YKO2 (space group P63/mmc), at 1.5 GPa / r²SCAN / lattice parameter a: 3.473 Å / c lattice constant: 14.11 Å / mass density: 3.605 g cm⁻³ / average nearest-neighbor distance: 2.324 Å / mean distance d_avg of the 6 nearest atoms from the Y site: 2.293 Å
strontium cadmium zinc arsenide SrCdZnAs2 (space group No. 156) / GGA-PBEsol / lattice parameter a: 4.320 Å / c lattice constant: 7.270 Å / mass density: 5.869 g cm⁻³ / average nearest-neighbor distance: 2.722 Å / shortest Sr nearest-neighbour distance: 3.117 Å / maximum first-shell bond length around strontium: 3.122 Å
LiCoMnO4 (space group Imma) / PBE+U / lattice parameter a: 5.745 Å / lattice constant b: 5.794 Å / c lattice constant: 8.089 Å
palladium silicide (Pd2Si) (space group No. 194), at 4.5 GPa / r²SCAN / lattice parameter a: 4.147 Å / c lattice constant: 5.565 Å / mass density: 9.651 g cm⁻³ / average nearest-neighbor distance: 2.519 Å / shortest Pd nearest-neighbour distance: 2.395 Å / maximum first-shell bond length around palladium: 2.783 Å; vs observed: Pd2Si (hexagonal, large cell, P-62m) at ambient pressure: density = 9.46 g/cm³
yttrium cobalt silicide YCo9Si2 (space group No. 141) / GGA-PBE / lattice parameter a: 9.645 Å / c lattice constant: 6.269 Å
strontium tin sulfide SrSnS3 (space group No. 160), at 1 GPa / GGA-PBE / lattice parameter a: 4.051 Å / c lattice constant: 25.53 Å / mass density: 4.155 g cm⁻³ / average nearest-neighbor distance: 2.753 Å / shortest Sn nearest-neighbour distance: 2.646 Å / maximum first-shell bond length around tin: 2.852 Å
lutetium nickel borocarbide (LuNi2B2C) (space group No. 139), -0.5% isotropic strain within the (110) plane / GGA-PBE / lattice parameter a: 3.474 Å / c lattice constant: 10.48 Å / mass density: 8.557 g cm⁻³ / average nearest-neighbor distance: 1.844 Å / shortest C nearest-neighbour distance: 1.490 Å / maximum first-shell bond length around carbon: 1.490 Å; vs observed: unstrained LuNi2B2C (I4/mmm): a = 3.464, c = 10.631 Å (diffraction)
cadmium mercury sulfide Cd2HgS3 (space group No. 44), -1.5% isotropic strain within the (001) plane / GGA-PBEsol / lattice parameter a: 4.073 Å / lattice constant b: 12.20 Å / c lattice constant: 5.964 Å / mass density: 5.844 g cm⁻³ / average nearest-neighbor distance: 2.519 Å / shortest Cd nearest-neighbour distance: 2.515 Å
chromium tungsten nitride CrWN2 (space group No. 25) / GGA-PBE (remark: doubtful) / lattice parameter a: 2.763 Å / lattice constant b: 2.797 Å / c lattice constant: 4.817 Å / mass density: 11.77 g cm⁻³ / average nearest-neighbor distance: 2.111 Å / shortest N nearest-neighbour distance: 2.095 Å
aktashite (Hg3Cu6As4S12) / GGA-PBEsol / lattice parameter a: 13.63 Å / c lattice constant: 9.248 Å / mass density: 5.581 g cm⁻³ / average nearest-neighbor distance: 2.299 Å / shortest S nearest-neighbour distance: 2.239 Å / maximum first-shell bond length around sulfur: 2.563 Å; vs observed: a = 13.75, c = 9.36 Å (diffraction), density = 5.5 g/cm³ (aktashite)
barium lead zirconium oxide BaPbZr2O6 (space group No. 123) / LDA / lattice parameter a: 4.139 Å / c lattice constant: 8.271 Å / mass density: 7.301 g cm⁻³ / average nearest-neighbor distance: 2.235 Å / shortest Zr nearest-neighbour distance: 2.047 Å / maximum first-shell bond length around zirconium: 2.089 Å
sodium ytterbium sulfide NaYbS2 (space group No. 166), +1% axial strain in the [0001] direction / r²SCAN / lattice parameter a: 3.886 Å / c lattice constant: 19.96 Å / mass density: 4.964 g cm⁻³ / average nearest-neighbor distance: 2.745 Å / shortest Na nearest-neighbour distance: 2.899 Å / maximum first-shell bond length around sodium: 2.899 Å; vs observed: unstrained NaYbS2 (α-NaFeO2 type, R-3m): a = 3.902, c = 19.91 Å (X-ray diffraction)
Ag-In-Sn compound AgIn2Sn2 (space group No. 107), -2.25% isotropic strain within the (001) plane / GGA-PBEsol / lattice parameter a: 3.177 Å / c lattice constant: 23.59 Å / mass density: 8.021 g cm⁻³ / average nearest-neighbor distance: 3.077 Å / shortest Sn nearest-neighbour distance: 3.029 Å / maximum first-shell bond length around tin: 3.480 Å
yttrium scandium indium nitride YSc2In2N5 (space group No. 166) / GGA-PBEsol / lattice parameter a: 3.280 Å / c lattice constant: 39.78 Å / mass density: 6.431 g cm⁻³ / average nearest-neighbor distance: 2.292 Å / shortest Y nearest-neighbour distance: 2.373 Å / maximum first-shell bond length around yttrium: 2.373 Å
ordered Ge0.5Si0.5O2 (space group No. 65), +1% isotropic strain within the (100) plane / GGA-PBE / lattice parameter a: 6.105 Å / lattice constant b: 6.264 Å / c lattice constant: 2.829 Å / mass density: 5.057 g cm⁻³ / average nearest-neighbor distance: 1.830 Å / shortest O nearest-neighbour distance: 1.816 Å
barium tin oxide BaSn3O4 (space group No. 8) / rev-vdW-DF2 / lattice parameter a: 5.255 Å / lattice constant b: 4.852 Å / c lattice constant: 11.60 Å / mass density: 6.261 g cm⁻³ / average nearest-neighbor distance: 2.186 Å / lattice angle β of the conventional cell: 90.97 deg
2H-WSSe, -1% isotropic strain within the (0001) plane / r²SCAN+D3(BJ) / lattice parameter a: 3.200 Å / c lattice constant: 12.76 Å / mass density: 8.652 g cm⁻³ / average nearest-neighbor distance: 2.443 Å / shortest Se nearest-neighbour distance: 2.519 Å / maximum first-shell bond length around selenium: 2.519 Å
SRO (SrRuO3) (space group No. 74), +3% isotropic strain within the (001) plane / GGA-PBEsol / lattice parameter a: 5.651 Å / lattice constant b: 8.010 Å / c lattice constant: 5.441 Å / mass density: 6.383 g cm⁻³ / average nearest-neighbor distance: 2.085 Å / shortest Sr nearest-neighbour distance: 2.453 Å; vs observed: unstrained SrRuO3 (orthorhombic, Pnma): density = 6.484 g/cm³
niobium tungsten molybdenum selenide NbW2MoSe8 (space group No. 25), +2% axial strain in the [001] direction / rev-vdW-DF2 / lattice parameter a: 3.328 Å / lattice constant b: 12.87 Å / c lattice constant: 5.905 Å / mass density: 7.801 g cm⁻³ / average nearest-neighbor distance: 2.555 Å / shortest Se nearest-neighbour distance: 2.548 Å
α-tin monoxide (space group No. 129), P4/nmm before relaxation / PBE+D3(BJ) / lattice parameter a: 3.838 Å / c lattice constant: 4.760 Å / mass density: 6.383 g cm⁻³ / average nearest-neighbor distance: 2.241 Å / shortest Sn nearest-neighbor distance: 2.241 Å; vs observed: a = 3.79, c = 4.83 Å (romarchite), density = 6.45 g/cm³ (given as specific gravity)
Ge7Sn (space group P3m1), +3% biaxial strain in the (0001) plane / GGA-PBE / lattice parameter a: 4.279 Å / c lattice constant: 13.47 Å / mass density: 4.874 g cm⁻³ / average nearest-neighbor distance: 2.536 Å / shortest Sn nearest-neighbour distance: 2.651 Å / maximum first-shell bond length around tin: 2.706 Å
Co3NiCu4 (space group C2), +1% biaxial strain in the (100) plane / GGA-PBEsol / lattice parameter a: 4.978 Å / lattice constant b: 9.995 Å / c lattice constant: 4.352 Å / mass density: 9.248 g cm⁻³ / average nearest-neighbor distance: 2.469 Å / shortest Ni nearest-neighbour distance: 2.460 Å
niobium manganese boride NbMnB4 (space group No. 47), +3% axial strain in the [010] direction / GGA-PBEsol / lattice parameter a: 3.033 Å / lattice constant b: 3.259 Å / c lattice constant: 5.180 Å / mass density: 6.197 g cm⁻³ / average nearest-neighbor distance: 1.927 Å / shortest Mn nearest-neighbour distance: 2.347 Å
Mo-Fe-Ni compound MoFeNi2 (space group No. 123) / GGA-PBE / lattice parameter a: 2.582 Å / c lattice constant: 7.388 Å / mass density: 9.073 g cm⁻³ / average nearest-neighbor distance: 2.540 Å
MgTbCo (space group Pnma) / GGA-PBE / lattice parameter a: 7.024 Å / lattice constant b: 3.903 Å / c lattice constant: 8.644 Å
Ir-Co-Al compound Ir2CoAl (space group No. 156) / GGA-PBEsol / lattice parameter a: 2.714 Å / c lattice constant: 8.225 Å / mass density: 14.88 g cm⁻³ / average nearest-neighbor distance: 2.514 Å
NbWSe2Te2 (space group No. 156), +0.8% isotropic strain within the (0001) plane / rev-vdW-DF2 / lattice parameter a: 3.523 Å / c lattice constant: 26.85 Å / mass density: 7.938 g cm⁻³ / average nearest-neighbor distance: 2.666 Å / shortest Se nearest-neighbour distance: 2.577 Å / maximum first-shell bond length around selenium: 2.624 Å
lead manganese oxide Pb2MnO4 (space group No. 69) / GGA-PBEsol / lattice parameter a: 5.321 Å / lattice constant b: 5.324 Å / c lattice constant: 12.85 Å / mass density: 9.730 g cm⁻³ / average nearest-neighbor distance: 2.102 Å
Hf-Nb compound Hf4Nb (space group No. 164), at 2 GPa / LDA / lattice parameter a: 3.120 Å / c lattice constant: 23.71 Å / mass density: 13.41 g cm⁻³ / average nearest-neighbor distance: 2.937 Å / shortest Nb nearest-neighbour distance: 2.672 Å / maximum first-shell bond length around niobium: 3.120 Å
α-tin, -1.5% axial strain in the [111] direction / GGA-PBEsol / lattice parameter a: 6.508 Å / mass density: 5.724 g cm⁻³ / average nearest-neighbor distance: 2.809 Å / shortest Sn nearest-neighbour distance: 2.809 Å / maximum first-shell bond length around tin: 2.821 Å / mean lateral strain ε_lat: 0.399 %; vs observed: unstrained Sn (alpha, Fd-3m): a = 6.489 Å; unstrained Sn (gray tin, Fd-3m): density = 5.75 g/cm³
tin zinc oxide SnZnO2 (space group No. 99) / PBE+D3(BJ) / lattice parameter a: 3.884 Å / c lattice constant: 4.455 Å / mass density: 5.338 g cm⁻³ / average nearest-neighbor distance: 2.073 Å / shortest O nearest-neighbour distance: 2.019 Å / maximum first-shell bond length around oxygen: 2.236 Å
titanium tantalum niobium nitride TiTaNbN3 (space group No. 44), +3.6% isotropic strain within the (010) plane / r²SCAN / lattice parameter a: 3.170 Å / lattice constant b: 4.276 Å / c lattice constant: 9.674 Å / mass density: 9.211 g cm⁻³ / average nearest-neighbor distance: 2.132 Å / shortest Ta nearest-neighbour distance: 2.153 Å